{"compound": "anticotunnite Li2O", "system": "(100) plane strained biaxially by +3%", "method": "rigid-ion Morse (force field)", "elastic strain energy [meV atom⁻¹]": 8.231, "half-trace of the in-plane stress tensor (compression negative) [GPa]": 5.183}
{"compound": "InMg6Ba2", "space_group": "P-3m1, #164", "method": "PET-OMat-S (machine-learned potential)", "elastic stiffness coefficient c11 [GPa]": 34.37, "elastic stiffness coefficient c12 [GPa]": 20.35, "elastic stiffness coefficient c13 [GPa]": 18.45, "elastic stiffness coefficient c33 [GPa]": 35.25, "elastic stiffness coefficient c44 [GPa]": 8.57}
{"compound": "Bi2Se2S", "space_group": "R3m, #160", "method": "rev-vdW-DF2", "hole effective mass mh* harmonically averaged over directions [m0]": 0.328, "isotropic shear modulus μ (Hill approximation) [GPa]": 21.98, "Hill-averaged Young's modulus [GPa]": 54.67, "elastic stiffness coefficient c11 [GPa]": 84.64, "elastic stiffness coefficient c12 [GPa]": 24.56}
{"compound": "Y3Li4Ge4", "space_group": "Immm", "system": "on the lattice of Y3Cu4Ge4", "method": "r2SCAN", "bulk modulus B0 [GPa]": 85}
{"compound": "Cu3FrS2", "space_group": "P-3m1, #164", "method": "HSE06", "E_f [eV/atom]": -0.66}
{"compound": "rock-salt ScP", "space_group": "Fm-3m", "method": "BLYP", "longitudinal sound velocity vl (polycrystalline) [km s⁻¹]": 7.223, "speed of sound (shear waves, polycrystal) [km s⁻¹]": 4.322, "ΘD (elastic) [K]": 527.6}
{"compound": "Ga6NiCa", "space_group": "P4/mmm, #123", "method": "MACE-MPA-0 (machine-learned potential)", "mean atomic volume [A^3/atom]": 18.5}
{"compound": "Na2ScBiSe2S2", "space_group": "P2/m", "method": "HSE06", "calculated minimum direct band gap [eV]": 2.704, "median photon energy hν for optical transitions [eV]": 5.290}
{"compound": "TiHfYKO6", "space_group": "F-43m, #216", "system": "under 2 GPa", "method": "mBJ", "hole effective mass mh* harmonically averaged over directions [m0]": 1.394}
{"compound": "PdCr3", "space_group": "Pm-3n, #223", "system": "fixed V3Pd cell", "method": "r²SCAN+SOC", "largest atomic spin magnetic moment [Bohr magnetons]": 1.238, "maximum absolute site-resolved orbital moment m_orb [Bohr magnetons]": 0.019}
{"compound": "reidite (ZrSiO4)", "space_group": "I41/a", "system": "at 12 GPa", "method": "r2SCAN", "mean atomic volume [A^3/atom]": 9.4, "measured": "ZrSiO4 (I41/a) at ambient pressure: volume = 10.09 Å³/atom (diffraction)"}
{"compound": "Ag2Co5Ir", "space_group": "Amm2, #38", "system": "under uniaxial strain of -0.5% in the [001] direction", "method": "PBEsol", "calculated VBM–CBM gap [eV]": 0.00}
{"compound": "Ni2MnAs", "space_group": "P4/mmm, #123", "method": "PET-OMat-S (machine-learned potential)", "elastic stiffness coefficient c44 [GPa]": 56.07, "Voigt-Reuss-Hill Poisson ratio ν_VRH": 0.304, "longitudinal sound velocity vl (polycrystalline) [km s⁻¹]": 4.563, "speed of sound (shear waves, polycrystal) [km s⁻¹]": 2.423, "ΘD (elastic) [K]": 351.3}
{"compound": "Pd2Mo", "space_group": "Cmcm, #63", "method": "r2SCAN", "density of states N(E) averaged over approximately EF ± 0.2 eV [states/eV per atom]": 0.522}
{"compound": "MnKRbF6", "space_group": "F-43m, #216", "system": "up-up-down-down antiferromagnetic order", "method": "PBEsol", "magnetic moment [μB/atom]": 0.00}
{"compound": "Ni4Pt4Mn3", "space_group": "Immm, #71", "system": "(001) plane strained biaxially by -1.5%", "method": "PBEsol", "remark": "not the ground state", "mean atomic volume [A^3/atom]": 12.5}